DFT (r2SCAN) predicts that La2Pd12Si7 in P-3 has a formation enthalpy of -0.81 eV atom⁻¹.

rev-vdW-DF2 gives ZrTe2S in P21/m a formation enthalpy of -0.92 eV atom⁻¹.

DFT (r2SCAN) gives Nb14Al28C35O in R3 (NM calculation) a formation enthalpy of -0.33 eV atom⁻¹.

DFT (r2SCAN) gives Cu8Ag in I4/mmm a formation enthalpy of 0.04 eV atom⁻¹.

r2SCAN+rVV10 predicts that CdCl2 in R-3m has a formation enthalpy of -1.43 eV atom⁻¹. Experiment gives CdCl2 (R-3m) a formation enthalpy of -391.5 kJ/mol (298 K).

DFT (r2SCAN) predicts that CaFePH in P4/nmm has a formation enthalpy of -0.79 eV atom⁻¹.

DFT (r2SCAN) gives AgCuZnSnTe4 in I-4 a formation enthalpy of -0.26 eV atom⁻¹.

r2SCAN+U+rVV10 gives Sr12Mn6O23 in P-1 a formation enthalpy of -2.77 eV atom⁻¹.

DFT (r2SCAN) predicts that La5Ir2Pt2 in Cmce has a formation enthalpy of -0.95 eV atom⁻¹.

DFT (r2SCAN) predicts that ScNiP in Pnma has a formation enthalpy of -1.28 eV atom⁻¹.

r2SCAN+rVV10 gives Hg2Cd3TeSe4 in Imm2 a formation enthalpy of -0.48 eV atom⁻¹.

DFT (r2SCAN) gives CuAl2-type Ta2Ni a formation enthalpy of -0.25 eV atom⁻¹.

r2SCAN+rVV10 gives CuGeAsTe in Pca21 a formation enthalpy of -0.06 eV atom⁻¹.

rev-vdW-DF2 gives TbTeBr in Pmmn a formation enthalpy of -1.61 eV atom⁻¹.

DFT (r2SCAN) gives Rb2CeO3 in C2/m a formation enthalpy of -2.56 eV atom⁻¹.

DFT (r2SCAN) gives Ti4CO5 in C2 a formation enthalpy of -2.68 eV atom⁻¹.

DFT (r2SCAN) predicts that CsWN2 in Fd-3m has a formation enthalpy of -0.61 eV atom⁻¹.

DFT (r2SCAN) gives Sr2NiSi in R3m a formation enthalpy of -0.38 eV atom⁻¹.

DFT (r2SCAN) predicts that Ca3GaAs3 in Pnma has a formation enthalpy of -1.20 eV atom⁻¹.

DFT (r2SCAN) predicts that LiNbO3-type PbNiO3 has a formation enthalpy of -1.08 eV atom⁻¹.

DFT (r2SCAN) predicts that BaMgSbF in P4/nmm has a formation enthalpy of -2.21 eV atom⁻¹.

rev-vdW-DF2 gives As3TeSe2 in P-3m1 a formation enthalpy of -0.07 eV atom⁻¹.

DFT (r2SCAN) gives InGaTe in P21/m a formation enthalpy of -0.21 eV atom⁻¹.

DFT (r2SCAN) gives Ba3La2(CO3)5F2 in C2/m a formation enthalpy of -2.68 eV atom⁻¹.

r2SCAN+rVV10 gives Ba6Zn2O in P21/c a formation enthalpy of -0.68 eV atom⁻¹.

DFT (r2SCAN) predicts that GaTi6N3 in P21/m has a formation enthalpy of -1.34 eV atom⁻¹.

DFT (r2SCAN) gives B2 IrGa a formation enthalpy of -0.43 eV atom⁻¹. In the lab, it shows a formation enthalpy of -86.6 kJ/mol, or -0.4488 eV/atom (298 K, direct synthesis calorimetry).

r2SCAN+rVV10 gives Ba2Sn in Pnma a formation enthalpy of -0.79 eV atom⁻¹.

DFT (r2SCAN) gives NdNi2Sb2 in P4/nmm a formation enthalpy of -0.68 eV atom⁻¹.

DFT (r2SCAN) gives Sc2SnSb in Cmcm a formation enthalpy of -0.89 eV atom⁻¹.

hybrid DFT (HSE06) predicts that pyrochlore Er2Sn2O7 has a formation enthalpy of -2.68 eV atom⁻¹.

DFT (PBEsol) gives rutile RhO2 a formation enthalpy of -0.90 eV atom⁻¹. As measured, RhO2 (P42/mnm) has a formation enthalpy of -245 kJ/mol (extrapolated from measurements at 850 to 1,050 K, at 298 K, from a solid-state electrochemical cell's emf).